1. tetragonal thallium gallium disulfide (TlGaS2) (I4/mcm, tetragonal): DFT (PBEsol) volume 22.9 Å^3/atom
2. hexagonal ZrWC2 (P-6m2, hexagonal), -1% (0001) biaxial strain: revPBE volume 11.7 Å^3/atom
3. tetragonal K2TaSbO6 (P4/mmm, tetragonal): DFT (PBEsol) formation energy -2.16 eV per atom
4. trigonal TiSi3C4 (P3m1, trigonal): SevenNet-0 (machine-learned potential) (remark: without LO-TO splitting) highest phonon wavenumber at q = 0 (without LO–TO splitting) 841 cm^-1
5. orthorhombic ordered NiSi0.25Ge0.75 (Pmn2_1, orthorhombic), under uniaxial strain of +1.5% in the [001] direction: r2SCAN meta-GGA unit-cell edge length a 3.353 Å, b-axis length 10.63 Å, c-axis lattice parameter 5.835 Å, ρ 7.674 g cm⁻³, average nearest-neighbor distance 2.314 Å, shortest Si–neighbor distance in the first coordination shell 2.265 Å
6. SnSrTi2O6 (P4mm): r2SCAN meta-GGA (remark: doubtful: it includes the strain energy of another functional's geometry) formation energy -2.89 eV per atom
7. tetragonal WTeO6 (P4mm, tetragonal): LDA+U average electron effective mass 0.30 mₑ
8. wurtzite GaSb (P63mc): PET-MAD-S 1.6 (machine-learned potential) Voigt–Reuss–Hill shear modulus 31.72 GPa, VRH Young's modulus 78.36 GPa, elastic tensor component C11 95.14 GPa, elastic tensor component C12 32.35 GPa, elastic tensor component C13 19.34 GPa, elastic tensor component C33 111.5 GPa [experiment: GaSb (F-43m): shear modulus 34.2 GPa (isotropic average of measured elastic constants), Young's modulus 85 GPa (polycrystal, 298 K)]